Simulation summary

When tetragonal Ta2CrB2(310) surface (P4/mbm) (spin-unpolarized) is calculated with DFT (r2SCAN), the surface energy is 3.9 J/m2.

When monoclinic Sc6Sb5Te(131) surface (C2/m) is calculated with r²SCAN+rVV10, the work function is 4.0 eV.

When tetragonal La2NiO4(112) surface (P42/ncm) is calculated with DFT (r2SCAN), the surface energy is 1.1 J/m2.

We ran r²SCAN+rVV10 on rhombohedral Li6Mg (R-3) and found that its density is 0.75 g/cm³, its energy above competing phases is 6 meV/atom, its cohesive energy is 1.66 eV/atom and its states at Fermi level is 0.48 per eV per atom.

We ran r²SCAN+rVV10 on Ta4Co3 (P6/mmm) and found that its shear modulus is 119 GPa and its Young's modulus is 302 GPa.

We ran DFT (r2SCAN) on orthorhombic Cu24Al7Bi (Imm2) and found that its density is 7.99 g/cm³, its energy above competing phases is 52 meV/atom, its cohesive energy is 3.90 eV/atom and its states at Fermi level is 0.30 per eV per atom.

When tetragonal Gd2Hg (I4/mmm) is calculated with DFT (r2SCAN), the net magnetic moment is 5.4 μB/atom.

We ran r²SCAN+rVV10 on umangite (Cu3Se2) and found that its formation energy is -0.2 eV/atom. Experiment gives it a formation enthalpy of -98.9 kJ/mol, or -0.205 eV/atom (powder, 298.15 K, calorimetry).